Simulation summary

HSE06 hybrid DFT run on D023 Pd3In, +2% biaxial (100) strain at constant perpendicular cell length finished: theoretical band-gap energy = 0.00 eV
PET-OMat-S (machine-learned potential) run on YZrFeAl3 (R3m, rhombohedral) (remark: without LO-TO splitting) finished: maximum zone-center phonon frequency (no LO-TO splitting) = 401 cm⁻¹
SevenNet-0 (machine-learned potential) run on YNi4Cu (F-43m, cubic) finished: average volume per atom = 13.5 Å³/atom
HSE06+D3 run on Bi2H2ClI3 (P3m1) finished: average volume per atom = 26.6 Å³/atom
HSE06 hybrid DFT run on Y2Au2Al (Cmmm, orthorhombic) finished: theoretical band-gap energy = 0.00 eV
HSE06 hybrid DFT run on Ti3Pt4 (I4/mmm, tetragonal) finished: average volume per atom = 15.8 Å³/atom
DD-r2SCANH run on LaYO3 (P-3m1, trigonal), under uniaxial strain of +1% in the [0001] direction finished: theoretical smallest valence-to-conduction band gap at the same k-point = 6.302 eV
DFT (PBEsol) run on SnSiS4 (I-4, tetragonal) finished: E_f = -0.51 eV per atom
DFT-LDA run on MgSn8 (I4/mmm, tetragonal) finished: DOS near EF (about ±0.2 eV) = 0.493 states/eV per atom
r2SCAN+D3(BJ) run on Ag2PbSeTe2 (Cmc21, orthorhombic) finished: DOS near EF (about ±0.4 eV) = 0.505 states/eV per atom
GW (G0W0@r2SCAN) run on BaSbO3 (R-3, rhombohedral) finished: theoretical band-gap energy = 1.68 eV; vs measured: BaSbO3 (breathing-distorted cubic perovskite, Fm-3m): smallest direct gap 2.54 eV (powder, 300 K, diffuse reflectance spectroscopy)
DFT (PBEsol) run on FeN4 (P-1, triclinic), biaxially strained by -1% in the (001) plane finished: lowest Γ-point phonon frequency excluding acoustic modes (imaginary reported as negative) = 348.2 cm⁻¹